Simulation summary

- Y2Fe2GaGe2Si in P1: r2SCAN density ρ 6.22 g cm⁻³, energy relative to competing phases 29 meV atom⁻¹, atomisation energy per atom 4.69 eV per atom, DOS at the Fermi level 0.34 per eV per atom
- Rb3MgInSn3 in P21/m, no spin: r2SCAN heat of formation -0.3 eV per atom
- Ta2VO6 in P42/mnm, double counting: fixed, bands: pbesol, kelvin: 600: PBEsol+DMFT at 600 K with a fixed double counting, paramagnetic PM-state E_gap (DMFT) 1.5 eV, max. long-lived local moment mz (DMFT, PM phase) 2.86 μ_B, largest DMFT instantaneous on-site magnetic moment (z component) 2.95 μ_B
- ScHfSi in Pmc21: r2SCAN (remark: the magnetic order is undecided) net magnetic moment μ 0.0 μ_B/atom
- NaAgSc2Se4(01-18) surface in R-3m: r2SCAN ionisation energy 5.6 eV
- Zn11Sn3Ge4Sb2Te10 in I-4m2: r2SCAN+rVV10 V/N 28 Å^3/atom
- IrAlSi(100) surface in Pnma: r2SCAN specific surface energy 0.6 J m-2
- Na4YTi3Se8 in R-3m: r2SCAN density ρ 4.38 g cm⁻³, energy relative to competing phases 28 meV atom⁻¹, atomisation energy per atom 4.19 eV per atom
- LiFeP2O7 in C2: r2SCAN+U bulk modulus K 56 GPa
- CuAlSn2 in P-1: r2SCAN heat of formation 0.0 eV per atom
- CrP2N5 in C2/m: r2SCAN+rVV10 V/N 12 Å^3/atom
- Ti5CrIn2(310) surface in I4/mcm: r2SCAN specific surface energy 1.8 J m-2
- SnNbO3F in Cc: HSE06 heat of formation -2.4 eV per atom
- Heusler Ni2ZrSn, compare: mixture: LDA V0 (LDA) 14.68 Å^3/atom, formation energy in the local density approximation -0.563 eV per atom; vs experimental value: volume 15.45 Å³/atom (diffraction)
- MoIrAl3 in Cmcm: r2SCAN (remark: the magnetic order is undecided) largest site-resolved magnetic moment 0.45 μ_B, μ0M 0.11 T, absolute value of the spin polarization at EF 35 %, lowest energy among non-FM spin configurations, referenced to FM 3 meV per magnetic atom
- PtSi2As4 in P21/c: r2SCAN+rVV10 net magnetic moment μ 0.0 μ_B/atom